DFT results

Q: What does r2SCAN meta-GGA give for MgHfZn2 in P3m1?
A: The density is 8.06 g/cm³, the energy above the convex hull of competing phases is 86 meV/atom, the cohesive energy (E_coh) is 2.88 eV per atom and the D(EF) is 0.40 per eV per atom.

Q: What does the RPA on formation and cohesion (on r2SCAN's orbitals) give for Ti4GaB6 in Cmmm (remark: from hcp Ti)?
A: The RPA formation energy is -0.89 eV per atom.

Task: estimate the r2SCAN meta-GGA result for Ra2BaIrO6 in I4/m.
Answer: E_f -2.20 eV per atom

Task: estimate the r2SCAN meta-GGA result for TaW2N5 in Pca21.
Answer: E_f -0.70 eV per atom

Q: What does r2SCAN meta-GGA give for Zr3Ta3Si2B(21-31) surface in P-62m?
A: The surface energy is 2.52 J/m2.

Task: estimate the r2SCAN meta-GGA result for Cu9Ge in P2/c (spin-unpolarized).
Answer: density 9.09 g/cm³, cohesive energy (E_coh) 3.89 eV per atom and D(EF) 0.281 per eV per atom

Task: estimate the r2SCAN+U result for BaMgVF6 in P312.
Answer: density 3.86 g/cm³ and energy above the convex hull of competing phases 30 meV/atom

Task: estimate the r2SCAN meta-GGA result for Fe2Ge(101) surface in Pbcm (remark: perhaps lowered by a distortion).
Answer: surface energy 1.20 J/m2

Q: What does r2SCAN meta-GGA give for SrAlC2 in C2/m?
A: The calculated VBM–CBM gap is 0.97 eV.

Q: What does r2SCAN meta-GGA give for Ba4SnIr2O12(0001) surface in R-3m?
A: The surface energy is 0.45 J/m2.

Q: What does r2SCAN meta-GGA give for MoMnSi in Pnma?
A: The cell volume per atom is 13.6 Å^3/atom.

Q: What does r2SCAN+rVV10 give for Nb2MnH2 in P-3?
A: The maximum atomic magnetic moment μ_max is 4.06 Bohr magnetons, the magnetisation μ0M is 0.26 T, the spin polarization ratio at the Fermi energy (absolute value) is 18 % and the energy gain of the FM state over the most stable alternative spin configuration is -139 meV per magnetic atom.

Task: estimate the r2SCAN meta-GGA result for Mn2NF in Cmmm.
Answer: cell volume per atom 12.1 Å^3/atom

Q: What does RPBE against the same mixture relaxed again give for Ir2Zn3Sn5 in C2/c (compare: mixture)?
A: The energy above the competing-phase mixture (RPBE) is -21 meV/atom.

Task: estimate the r2SCAN meta-GGA result for Mg3O2 in P3m1.
Answer: E_f -2.10 eV per atom

Q: What does r2SCAN+rVV10 give for ZrSe4 in P21?
A: The calculated lowest direct bandgap is 0.36 eV.

Task: estimate the r2SCAN meta-GGA result for ScZn2Ge2 in P63/mmc (spin-unpolarized).
Answer: density 5.65 g/cm³, cohesive energy (E_coh) 3.22 eV per atom and D(EF) 0.488 per eV per atom

Task: estimate the r2SCAN+U result for Sr2Cu8Fe6O15 in C2.
Answer: shear modulus G 23 GPa and modulus of elasticity 63 GPa

Task: estimate the HSE06 hybrid DFT result for Ga2GeSi2Te3 in R3m.
Answer: calculated lowest direct bandgap 1.17 eV and calculated Eg (with SOC) 0.52 eV

Task: estimate the r2SCAN+rVV10 result for CuSb2 in Pa-3.
Answer: cell volume per atom 22.0 Å^3/atom

Q: What does r2SCAN+U+rVV10 give for Y2CoSnO6 in P21/c?
A: The calculated lowest direct bandgap is 2.76 eV.

Task: estimate the HSE06 with spin-orbit coupling result for BiPa2S6 in P-3.
Answer: calculated VBM–CBM gap 0.81 eV

Task: estimate the HSE06 hybrid DFT result for V2O5 in P4/nmm.
Answer: calculated VBM–CBM gap 2.20 eV
In experiments on V2O5 (orthorhombic Pmmn), the optical gap is 2.11 eV (powder, 300 K, UV-vis diffuse reflectance).

Task: estimate the HSE06 hybrid DFT result for Na2GeIrO6 in P21/c.
Answer: calculated VBM–CBM gap 1.59 eV